Task: estimate the PBE with independent particles and HSE06's gap result for ordered KI0.5Cl1.5 (R-3m) (gap: HSE06, wavelength: 589, thickness: 500).
Answer: high-frequency dielectric constant ε_∞ in the independent-particle approximation 2.81

Q: What does r²SCAN+rVV10 with independent particles and r²SCAN+rVV10's gap give for BaAg2S2 (R-3m)?
A: The high-frequency dielectric constant ε_∞ in the independent-particle approximation is 7.13 and the polarization-dependent absorption edge shift is 0.79 eV.

Task: estimate the r²SCAN+rVV10 with independent particles and HSE06's gap result for Hg3As2O2F8 (P-1).
Answer: high-frequency dielectric constant ε_∞ in the independent-particle approximation 9.95, polarization-dependent absorption edge shift 2.42 eV, maximum theoretical power conversion efficiency (PCE) of a solar absorber layer 500 nm thick 28.8 % and abs. coeff. (589 nm) 17.61 per μm

Task: estimate the r²SCAN+rVV10 with independent particles and HSE06's gap result for Rb2Zn2AsP (P-6m2).
Answer: high-frequency dielectric constant ε_∞ in the independent-particle approximation 7.24, polarization-dependent absorption edge shift 1.46 eV, maximum theoretical power conversion efficiency (PCE) of a solar absorber layer 500 nm thick 28.4 % and abs. coeff. (589 nm) 5.96 per μm

Task: estimate the r²SCAN+rVV10 with independent particles and r²SCAN+rVV10's gap result for Cs3NaO2 (R-3m).
Answer: high-frequency dielectric constant ε_∞ in the independent-particle approximation 4.31 and polarization-dependent absorption edge shift 0.07 eV

Q: What does r²SCAN with independent particles and HSE06's gap give for triclinic stannous pyrophosphate?
A: The high-frequency dielectric constant ε_∞ in the independent-particle approximation is 3.24, the Abbe value is 28.8, the polarization-dependent absorption edge shift is 0.38 eV and the abs. coeff. (589 nm) is 0.00 per μm.

Q: What does r²SCAN+rVV10 with independent particles and HSE06's gap give for BaS2 (barium disulfide) (I4/mcm)?
A: The high-frequency dielectric constant ε_∞ in the independent-particle approximation is 4.97, the polarization-dependent absorption edge shift is 0.29 eV, the maximum theoretical power conversion efficiency (PCE) of a solar absorber layer 500 nm thick is 4.3 % and the abs. coeff. (589 nm) is 0.00 per μm.

Task: estimate the r²SCAN+rVV10 with independent particles and r²SCAN+rVV10's gap result for NbSe2I2 (C2/m).
Answer: high-frequency dielectric constant ε_∞ in the independent-particle approximation 6.08 and polarization-dependent absorption edge shift 0.36 eV

Q: What does an independent-particle absorption spectrum (r²SCAN+rVV10, shifted to HSE06's gap) give for K4ZnP2 (R-3m)?
A: The high-frequency dielectric constant ε_∞ in the independent-particle approximation is 4.82, the polarization-dependent absorption edge shift is 0.17 eV and the calculated optical absorption edge minus bandgap is 0.79 eV.

Task: estimate the r²SCAN+rVV10 with independent particles and HSE06's gap result for Nb2O2Cl3F (C2).
Answer: high-frequency dielectric constant ε_∞ in the independent-particle approximation 4.85, maximum theoretical power conversion efficiency (PCE) of a solar absorber layer 500 nm thick 13.0 % and abs. coeff. (589 nm) 1.50 per μm

Task: estimate the r²SCAN+rVV10 with independent particles and r²SCAN+rVV10's gap result for CdInGaS4 (R3m).
Answer: high-frequency dielectric constant ε_∞ in the independent-particle approximation 6.43 and polarization-dependent absorption edge shift 0.53 eV

Q: What does r²SCAN+rVV10 with independent particles and HSE06's gap give for Na2Zn2AsP (P-6m2)?
A: The high-frequency dielectric constant ε_∞ in the independent-particle approximation is 8.38, the polarization-dependent absorption edge shift is 1.19 eV, the maximum theoretical power conversion efficiency (PCE) of a solar absorber layer 500 nm thick is 27.3 % and the abs. coeff. (589 nm) is 3.72 per μm.

Q: What does r²SCAN with independent particles and r²SCAN's gap give for Na4BiH (Cmc21)?
A: The high-frequency dielectric constant ε_∞ in the independent-particle approximation is 7.87 and the polarization-dependent absorption edge shift is 0.11 eV.

Experiment gives Ge2Sb2Te5 (alloy, Fm-3m) an electronic permittivity of 37.1 (film, FTIR reflectance and ellipsometry).
Task: estimate the r²SCAN+D4 with independent particles and r²SCAN+D4's gap result for Ge2Sb2Te5 (GST) (R-3m).
Answer: high-frequency dielectric constant ε_∞ in the independent-particle approximation 44.81 and polarization-dependent absorption edge shift 0.17 eV

Task: estimate the r²SCAN with independent particles and G0W0's gap result for CaMgSi (calcium magnesium silicide) (P4/nmm).
Answer: high-frequency dielectric constant ε_∞ in the independent-particle approximation 14.34 and polarization-dependent absorption edge shift 0.81 eV

Task: estimate the r²SCAN+rVV10 with independent particles and HSE06's gap result for Si3Cl4F4 (Cc).
Answer: high-frequency dielectric constant ε_∞ in the independent-particle approximation 2.86, Abbe value 8.8, polarization-dependent absorption edge shift 2.50 eV, maximum theoretical power conversion efficiency (PCE) of a solar absorber layer 500 nm thick 5.2 % and abs. coeff. (589 nm) 0.00 per μm

Q: What does r²SCAN with independent particles and HSE06's gap give for AgNbMoO6 (P-1)?
A: The high-frequency dielectric constant ε_∞ in the independent-particle approximation is 5.15, the polarization-dependent absorption edge shift is 0.36 eV, the maximum theoretical power conversion efficiency (PCE) of a solar absorber layer 500 nm thick is 7.2 % and the abs. coeff. (589 nm) is 0.00 per μm.

Task: estimate the r²SCAN with independent particles and rev-vdW-DF2's gap result for Y2CBr2 (R-3m).
Answer: high-frequency dielectric constant ε_∞ in the independent-particle approximation 8.10 and polarization-dependent absorption edge shift 0.25 eV

Task: estimate the r²SCAN with independent particles and HSE06's gap result for HfZrO2Se2 (P4mm).
Answer: high-frequency dielectric constant ε_∞ in the independent-particle approximation 7.35, polarization-dependent absorption edge shift 0.49 eV, maximum theoretical power conversion efficiency (PCE) of a solar absorber layer 500 nm thick 11.2 % and abs. coeff. (589 nm) 0.00 per μm

Q: What does r²SCAN+rVV10 with independent particles and r²SCAN+rVV10's gap give for K4CdP2 (R-3m)?
A: The high-frequency dielectric constant ε_∞ in the independent-particle approximation is 5.51 and the polarization-dependent absorption edge shift is 0.22 eV.

Task: estimate the r²SCAN+rVV10 with independent particles and HSE06's gap result for Cu2ZrCl6 (Cm).
Answer: high-frequency dielectric constant ε_∞ in the independent-particle approximation 4.11, Abbe value 13.9, polarization-dependent absorption edge shift 0.05 eV and abs. coeff. (589 nm) 0.00 per μm

Task: estimate the r²SCAN+rVV10 with independent particles and r²SCAN+rVV10's gap result for KScTe2 (R-3m) (gap: own, wavelength: 589, thickness: 500).
Answer: high-frequency dielectric constant ε_∞ in the independent-particle approximation 7.85

Q: What does an independent-particle absorption spectrum (r²SCAN, shifted to HSE06's gap) give for KBeAs (P63/mmc)?
A: The high-frequency dielectric constant ε_∞ in the independent-particle approximation is 6.15, the polarization-dependent absorption edge shift is 0.27 eV and the calculated optical absorption edge minus bandgap is 0.77 eV.

Q: What does an independent-particle absorption spectrum (r²SCAN+rVV10, shifted to HSE06's gap) give for LiIn3Br6 (Fm-3m)?
A: The high-frequency dielectric constant ε_∞ in the independent-particle approximation is 4.49, the IPA birefringence Δn(0) in the static limit is 0.000, the zero-frequency IPA refractive index n(0) is 2.12, the Abbe value is 15.5, the polarization-dependent absorption edge shift is 0.00 eV and the calculated optical absorption edge minus bandgap is 0.82 eV.

Task: estimate the r²SCAN with independent particles and r²SCAN's gap result for K2SiAs2 (Ibam).
Answer: high-frequency dielectric constant ε_∞ in the independent-particle approximation 6.44 and polarization-dependent absorption edge shift 0.36 eV

Task: estimate the r²SCAN+rVV10 with independent particles and r²SCAN+rVV10's gap result for AsSI (Pna21).
Answer: high-frequency dielectric constant ε_∞ in the independent-particle approximation 8.28 and polarization-dependent absorption edge shift 0.07 eV

Task: estimate the r²SCAN+rVV10 with independent particles and r²SCAN+rVV10's gap result for K2PtTe (Cmcm).
Answer: high-frequency dielectric constant ε_∞ in the independent-particle approximation 11.21 and polarization-dependent absorption edge shift 1.51 eV

Task: estimate the r²SCAN+rVV10 with independent particles and r²SCAN+rVV10's gap result for Ga2Se2S (Imm2).
Answer: high-frequency dielectric constant ε_∞ in the independent-particle approximation 6.98 and polarization-dependent absorption edge shift 0.49 eV

Task: estimate the an independent-particle absorption spectrum (r²SCAN+rVV10, shifted to HSE06's gap) result for LiYSe2 (R-3m).
Answer: high-frequency dielectric constant ε_∞ in the independent-particle approximation 6.04, IPA birefringence Δn(0) in the static limit 0.090, zero-frequency IPA refractive index n(0) 2.46, polarization-dependent absorption edge shift 0.00 eV and calculated optical absorption edge minus bandgap 1.30 eV

Q: What does an independent-particle absorption spectrum (r²SCAN+rVV10, shifted to HSE06's gap) give for CrVO4-type titanium(III) phosphate (Cmcm)?
A: The high-frequency dielectric constant ε_∞ in the independent-particle approximation is 3.36, the IPA birefringence Δn(0) in the static limit is 0.115, the zero-frequency IPA refractive index n(0) is 1.83, the Abbe value is 28.5 and the calculated optical absorption edge minus bandgap is 0.17 eV.

Q: What does r²SCAN+rVV10 with independent particles and r²SCAN+rVV10's gap give for demicheleite-(I) (bismuth sulfoiodide) (Pnma)?
A: The high-frequency dielectric constant ε_∞ in the independent-particle approximation is 9.75 and the polarization-dependent absorption edge shift is 0.22 eV.

Task: estimate the r²SCAN+rVV10 with independent particles and HSE06's gap result for WTeO5 (P21) (gap: HSE06, wavelength: 589, thickness: 500).
Answer: high-frequency dielectric constant ε_∞ in the independent-particle approximation 4.73